1. Na2Be4(B2O5)(BO3)2 in P1, No. 1, r2SCAN-optimized structure: r2SCAN with independent particles and HSE06's gap, where absorption reaches 1 per μm calculated optical gap 7.64 eV
2. zinc-blende CdTe in F-43m, No. 216: r2SCAN0 elastic constant C33 54.6 GPa, elastic constant C44 22.0 GPa, elastic constant C66 22.0 GPa; vs expt.: C44 20.4 GPa (cubic)
3. InVO4 in Cmcm: r2SCANh formation energy -2.29 eV/atom
4. rhombohedral CsGeBr3 in R3m, No. 160, geometry optimized at the r²SCAN+rVV10 level: an optimally tuned hybrid with spin-orbit coupling calculated band gap 2.11 eV
5. VCo3 in P63/mmc, No. 194: revPBE spin moment of V 0.00 μB, spin moment of Co 0.00 μB
6. PbCuAsS3 in Pmn21, No. 31, r2SCAN-optimized structure: r2SCAN0 calculated least direct gap 2.57 eV; vs expt.: band gap 1.33 eV (295 K)
7. B1 MgO: LDA isotropic shear modulus 137 GPa, isotropic Young's modulus 324 GPa, isotropic Poisson's ratio 0.187, elastic constant C11 326 GPa, elastic constant C12 95.8 GPa, elastic constant C13 95.8 GPa; vs expt.: shear modulus 129.4 GPa (periclase), Young's modulus 310 GPa (at room temperature, on a single crystal), Poisson's ratio 0.18 (cubic), C11 293 GPa (single crystal), C12 94 GPa (rocksalt, extrapolated to athermal (static) limit)
8. brucite Mg(OH)2: rev-vdW-DF2 (remark: without LO-TO splitting) highest zone-center phonon frequency 3665 cm-1; vs expt.: highest zone-centre phonon 3696 cm⁻¹ (brucite, powder, FTIR)
9. GaCl3 in C2/m, No. 12: vdW-DF3-opt2 volume 28.3 Å³/atom; vs expt.: volume 29.31 Å³/atom (diffraction)
10. HfRh in Pm-3m: SCAN net magnetic moment 0.00 μB/atom
11. B1 PbS: optB86b-vdW isotropic shear modulus 31.8 GPa, isotropic Young's modulus 80.7 GPa, isotropic Poisson's ratio 0.267, elastic constant C11 143 GPa, elastic constant C12 15.0 GPa, elastic constant C13 15.0 GPa; vs expt.: shear modulus 27.9 GPa (isotropic average of measured elastic constants), Young's modulus 68.95 GPa (polycrystal, resonant ultrasound spectroscopy), Poisson's ratio 0.27 (polycrystal, PECS sintered), C11 127 GPa (galena, single crystal, 298 K), C12 29.8 GPa (300 K)
12. FeSiO3 in Pbca: revPBE elastic constant C33 228 GPa, elastic constant C44 19.6 GPa, elastic constant C66 24.0 GPa
13. C in Fd-3m, No. 227: OFR2 calculated band gap 4.05 eV; vs expt.: band gap 5.4 eV (diamond, 0 K)
14. rock-salt EuTe in Fm-3m: revPBE+D3 TO phonon at Γ 125 cm⁻¹; vs expt.: zone-centre TO phonon 102.3 cm⁻¹ (IR measurements)
15. stannite Cu2ZnGeSe4 in I-42m, on the HSE06 structure: DD-r2SCANH with spin-orbit coupling calculated band gap 0.57 eV; vs expt.: Cu2ZnGeSe4 (phase not stated): band gap 1.6 eV (direct)
16. BaSm2ZnO5 in Pnma, No. 62: HSEsol lattice constant a 12.433 Å, lattice constant b 5.746 Å, lattice constant c 7.139 Å; vs expt.: a = 7.204, b = 12.588, c = 5.812 Å (orthorhombic green phase (BaY2CuO5 type), (Pbnm setting, x-ray powder Rietveld refinement, on the paper's own axes)